Experimentally, Cd0.25Zn0.75Se (alloy, F-43m) has a band gap of 2.46 eV (film, 15 K, photoluminescence). We ran PBE0@PBE on monoclinic ordered Cd0.25Zn0.75Se (Pm, monoclinic) and found that its theoretical lowest direct bandgap is 2.794 eV.

We ran r²SCAN on trigonal Cd6SeSTe4 (P3, trigonal) (uniaxial [1-100] strain of +2.4%) and found that its harmonic mean of the directional hole effective masses is 0.263 m_e, its strain energy per atom is 2.126 meV atom⁻¹ and its stress along the uniaxial loading direction (positive for tension) is 0.924 GPa.

When trigonal Ge2Ga2Se5 (P-3m1, trigonal) is calculated with LDA, the lowest ω_opt(Γ) (< 0 if imaginary) is -46.95 cm^-1.

As measured, BaSrTi2O6 (alloy, Pm-3m) has a band gap of 3.46 eV (film, optical absorption edge). When orthorhombic BST50 (BaSrTi2O6) (Amm2, orthorhombic) (under biaxial strain of +1% in the (010) plane, other dimensions fixed) is calculated with PBE, the theoretical VBM–CBM gap is 2.11 eV.

When unstrained SiC (4H polytype, P63mc) is measured, the band gap is 3.26 eV. We ran PBE on orthorhombic silicon carbide (SiC) (Pmm2, orthorhombic) (under biaxial strain of +4.5% in the (100) plane, other dimensions fixed) and found that its theoretical VBM–CBM gap is 0.00 eV.

We ran rVV10 on 1T-chromium diselenide (ε = +3% along [11-20], all other strain components zero) and found that its density of states N(E) averaged over approximately EF ± 0.2 eV is 0.624 states/eV per atom, its Fermi-surface average of vF is 3.590 10⁵ m/s, its spin polarization ratio near the Fermi energy is 65.04 %, its highest spin magnetic moment among all atomic sites is 2.455 μB, its strain energy per atom is 5.754 meV atom⁻¹ and its stress along the uniaxial loading direction (positive for tension) is 2.845 GPa.

When orthorhombic Ti2W3 (Fmmm, orthorhombic) ((010) in-plane biaxial strain of -0.75%) is calculated with PBE, the atomic volume is 16.0 A^3/atom.

We ran PBEsol on NiAs-type MgTe (P63/mmc) and found that its CBM effective mass is 0.28 m_e.